Calculated properties

Calculations on Ba3Mn3O7 (C2/c) with r²SCAN yield a calculated band gap of 0.69 eV.

With r²SCAN, we obtain for ErRuO4 (P2_1/c, no. 14) (remark: 4f moments left out) a net magnetic moment of 0.00 μB per atom.

With r²SCAN, we obtain for Ba2Si5N8 (Pmn2_1, no. 31) a formation energy of -1.37 eV per atom.

Calculations on BaGeIrO6 (P-31c, no. 163) with r²SCAN (remark: the magnetic order is undecided) yield a net magnetic moment of 0.00 μB per atom.

Calculations on MgBeTe2 (I-42d) with diffusion Monte Carlo on cohesion (with LDA's fixed nodes, against r2SCAN+rVV10) yield a correction by diffusion Monte Carlo to the cohesive energy of -0.15 eV per atom.

Calculations on Fr2BiCu3F11 (Pm, no. 6) with r2SCAN+U yield a bulk modulus of 38 GPa.

Calculations on LaFe2Ge2 (I4/mmm) with r²SCAN yield a calculated band gap of 0.00 eV. As measured, it has a band gap of 0 eV (a metal, no gap).

With r²SCAN, we obtain for Pt4Ga7 (P-43m) a net magnetic moment of 0.00 μB per atom.